Calculations on orthorhombic SnMoO4F2 (Pmmm) (under 6 GPa) with WC yield a volume of 15 Å³/atom.

Experiment gives Sb (Pm-3m) a volume of 31.55 Å³/atom (diffraction). Calculations on simple cubic antimony with DFT (PBE) yield a volume of 31 Å³/atom.

With PET-OMat-S (machine-learned potential), we obtain for monoclinic TiHf2NbO8 (C2/m) a volume of 12 Å³/atom.

With GFN1-xTB (tight binding), we obtain for trigonal NbWSSe3 (P3m1) (remark: doubtful: it relaxed to a cell whose proportions differ from the given one's by over 8%) a volume of 18 Å³/atom.

Calculations on tetragonal WCu (P4/nmm) with DFT (r2SCAN) yield a volume of 14 Å³/atom.

With rigid-ion Morse (force field), we obtain for tetragonal BST50 (P4/mmm) (P4/mmm configuration, 33% heteroatomic pairs) a volume of 12 Å³/atom.

With PET-OMat-S (machine-learned potential), we obtain for Cd2SSe (P-4m2) (-1.5% biaxial strain in the (001) plane) a volume of 28 Å³/atom.

Calculations on SiGe3 (P-4m2) with SevenNet-l3i5 (machine-learned potential) yield a volume of 23 Å³/atom.

With DFT (PBEsol), we obtain for InAl3N4 (Cm) (-3% uniaxial strain along [010]) a volume of 11 Å³/atom.

With DFT (PBEsol), we obtain for orthorhombic Ga2PAs (Pmn2_1) (+2.4% uniaxial deformation along [010]) a volume of 22 Å³/atom.

Calculations on orthorhombic TmNiPb (Pnma) with DFT (PBE) yield a volume of 21 Å³/atom.

With vdW-DF-C09, we obtain for tetragonal CaGe4S5 (I4/mmm) a volume of 20 Å³/atom.

With DFT (PBE), we obtain for tetragonal Mn3Ni9Ge4 (P4/mmm) a volume of 12 Å³/atom.

With SevenNet-0 (machine-learned potential), we obtain for monoclinic Ni3Sn2Sb2 (Cm) ((001) biaxial strain, ε = +1%) a volume of 19 Å³/atom.

Experimentally, Cu2ZnSnSe4 (I-42m) has a volume of 22.93 Å³/atom (diffraction). Calculations on orthorhombic CZTSe (Aem2) with DFT (LDA) yield a volume of 22 Å³/atom.

Calculations on Ni4GeSi3 (Amm2) (+1.5% biaxial strain in the (001) plane) with DFT (LDA) yield a volume of 12 Å³/atom.

Calculations on trigonal Al4Se3S (P3m1) with PBE+D3(BJ) (remark: doubtful) yield a volume of 24 Å³/atom.

Calculations on orthorhombic Sm2Mn3Ir9 (Cmcm) with DFT (PBE) yield a volume of 16 Å³/atom.

With vdW-DF-cx, we obtain for rhombohedral Mg2Zn5O7 (R3m) a volume of 12 Å³/atom.

Calculations on epsilon-indium monoselenide (P-6m2) with PBE+D3(BJ) yield a volume of 29 Å³/atom.

With PET-OMAD-S (machine-learned potential), we obtain for Ag9Au5 (P3m1) a volume of 17 Å³/atom.

Calculations on LuAl3 (P63/mmc) with DFT (r2SCAN) yield a volume of 18 Å³/atom.

With SevenNet-0 (machine-learned potential), we obtain for monoclinic Cs3Rb5O4 (Cm) (Cm configuration, 58% heteroatomic pairs) (remark: doubtful: it relaxed to a cell whose proportions differ from the given one's by over 8%) a volume of 39 Å³/atom.

With DFT (PBEsol), we obtain for orthorhombic CdAgPO4 (Cmcm) a volume of 12 Å³/atom.